Crystal, Space group, System, Functional, Remark, Result, experiment
CsRb3H4Se4, "P1, #1", "ε_[100] = -2%, uniaxial", DD-RSH-CAM, -, "calculated direct gap E_g,dir 5.206 eV", -
In2AlNP2, "P3m1, #156", -, MS0, -, E_form -0.30 eV per atom, -
Be4TeSe3, "Amm2, #38", -, r2SCAN, -, V/N 19.4 Å³/atom, -
fluorite-type PtSn2, "Fm-3m, #225", -, r2SCAN+SOC, -, V/N 22.6 Å³/atom, volume 22.19 Å³/atom (diffraction)
ZnAlBiTe, "R3m, #160", in the unit cell of ZnAlSbTe, HSE06, -, "calculated direct gap E_g,dir 1.225 eV", -
La2NiN2, "I4/mmm, #139", -, r2SCAN, -, E_form -1.25 eV per atom, -
MgZnGeS4, I-4, -, r2SCAN, -, static ε_r 7.9, -
MoTeS4, "P2/m, #10", -, PBEsol+SOC, -, calculated band gap 0.00 eV, -
Hf2W3CN4, "P3m1, #156", -, PET-OMat-S (machine-learned potential), -, elastic stiffness c44 153.5 GPa; ν_VRH 0.252; longitudinal wave velocity of the polycrystalline aggregate 6.211 km/s; polycrystalline transverse sound velocity 3.576 km/s; Debye temperature from elastic constants 532.2 K, -
YInSb2S8, "C2/m, #12", -, SevenNet-l3i5+D3(BJ) (machine-learned potential), doubtful: it relaxed to a cell whose proportions differ from the given one's by over 8%, bulk modulus K 44 GPa, -
HfTiSnO6, P312, at 1.5 GPa, PBEsol, -, static ε_r 33.0, -
In2PbI6, "R3, #146", -, HSE06, -, calculated band gap 1.77 eV, -
Pb2CdS2Se, P3m1, -, PET-MAD-S 1.6 (machine-learned potential), without LO-TO splitting, highest optical phonon frequency at Γ 236 cm⁻¹, -
Zr2Te3SeCl4, "Cm, #8", shear strain of +1.5% between the [100] and [010] directions, PET-MAD-S 1.6 (machine-learned potential), -, energy difference ΔE with respect to the unstrained lattice 0.593 meV per atom; shear stress 0.395 GPa, -
RuRh2In, Fm-3m, -, PBEsol, doubtful: the cell is unstable against strain in DFT, elastic stiffness c11 135.0 GPa; elastic stiffness c12 239.5 GPa; elastic stiffness c44 90.72 GPa, -
cubic Cu3N, -, -, PBEsol+D3(BJ), -, lowest zone-center optical phonon frequency (negative if imaginary) -50.54 cm⁻¹, -